{"compound": "Ga3CuAs2Te2", "space_group": "P-4m2, No. 115", "method": "r2SCAN+rVV10, harmonic", "lowest r2SCAN phonon frequency at zone-boundary points q = G/2 (negative if imaginary) [cm-1]": 35, "r2SCAN maximum zone-center phonon frequency without the nonanalytic correction [cm-1]": 261, "lowest zone-centre optical mode frequency calculated with r2SCAN (negative if imaginary) [cm-1]": 50, "mean vibrational frequency from the r²SCAN functional [cm-1]": 158, "zero-point energy (r2SCAN) [meV atom⁻¹]": 29.4, "upper-to-lower edge frequency ratio of the lowest phonon band gap (r2SCAN, 1 if no gap)": 1}
{"compound": "PX-phase TiPbO3", "method": "HSE06", "formation energy per atom [eV/atom]": -2.4, "experiment": "TiPbO3 (P4mm): formation enthalpy -1195 kJ/mol, or -2.4765 eV/atom (298 K)"}
{"compound": "C40 TaSi2(11-20)", "method": "r2SCAN", "specific surface energy [J m-2]": 2.3}
{"compound": "TeO3", "space_group": "R-3c, No. 167", "method": "an optimally tuned hybrid with spin-orbit coupling", "calculated bandgap [eV]": 3.5, "experiment": "band gap 3.25 eV (VF3-type rhombohedral (phase I, beta-TeO3), powder)"}